{"formula": "YGa2", "sg": "P6/mmm", "xc": "DFT-PBE", "volume [Å^3/atom]": 21.2, "experiment": "volume = 21.10 Å³/atom (diffraction)"}
{"formula": "GaNbC2", "sg": "P63mc", "xc": "MACE-MPA-0 (machine-learned potential)", "remark": "doubtful: it relaxed to a cell whose proportions differ from the given one's by over 8%", "volume [Å^3/atom]": 12.9}
{"formula": "MgZn4CdO6", "sg": "P3m1", "xc": "MACE-MPA-0 (machine-learned potential)", "volume [Å^3/atom]": 13.1}
{"formula": "epsilon-Cu3Sn", "sg": "Pmmn", "case": "(001) in-plane biaxial strain of +0.75%", "xc": "DFT (LDA)", "volume [Å^3/atom]": 13.5, "experiment": "unstrained Cu3Sn (Pmmn): volume = 14.05 Å³/atom (diffraction)"}
{"formula": "ZrI4", "sg": "P2/c", "xc": "r²SCAN+D3(BJ)", "volume [Å^3/atom]": 41.4}
{"formula": "wurtzite MgO", "sg": "P63mc", "case": "-3% biaxial strain in the (11-20) plane", "xc": "vdW-DF", "volume [Å^3/atom]": 12.2, "experiment": "unstrained MgO (Fm-3m): volume = 9.33 Å³/atom (298 K, diffraction)"}
{"formula": "NbVO4", "sg": "Cmmm", "xc": "CHGNet 0.3.0 (machine-learned potential)", "remark": "not the ground state", "volume [Å^3/atom]": 11.6}
{"formula": "YHf2Ta", "sg": "Pmm2", "case": "(001) in-plane biaxial strain of -0.8%", "xc": "DFT-PBE", "volume [Å^3/atom]": 22.9}
{"formula": "NiPS3", "sg": "C2/m", "xc": "rVV10", "volume [Å^3/atom]": 18.8}
{"formula": "half-Heusler MgCuSb", "sg": "F-43m", "case": "-1.5% biaxial strain in the (001) plane", "xc": "DFT-PBEsol", "volume [Å^3/atom]": 19.2, "experiment": "unstrained MgCuSb (F-43m): volume = 19.55 Å³/atom (diffraction)"}
{"formula": "bcc Sn", "sg": "Im-3m", "xc": "PET-OMAD-S (machine-learned potential)", "volume [Å^3/atom]": 25.9, "experiment": "Sn (I41/amd): volume = 27.06 Å³/atom (298 K, diffraction)"}
{"formula": "Ta", "sg": "Im-3m", "xc": "PET-OMAD-S (machine-learned potential)", "volume [Å^3/atom]": 17.7, "experiment": "volume = 18.06 Å³/atom (diffraction)"}
{"formula": "Cu5Co3", "sg": "P-6m2", "case": "at p = 4 GPa", "xc": "MEAM (force field)", "volume [Å^3/atom]": 12.6}
{"formula": "chalcopyrite CuGaSe2", "sg": "I-42d", "case": "at 2 GPa", "xc": "DFT-PBE", "volume [Å^3/atom]": 21.9, "experiment": "CuGaSe2 (I-42d) at ambient pressure: volume = 21.76 Å³/atom (293 K, diffraction)"}
{"formula": "ordered Sn0.1Si0.9", "sg": "I-4", "xc": "DFT-r2SCAN", "volume [Å^3/atom]": 21.3}
{"formula": "NaSbTe2", "sg": "R-3m", "xc": "DFT-r2SCAN", "volume [Å^3/atom]": 31.8}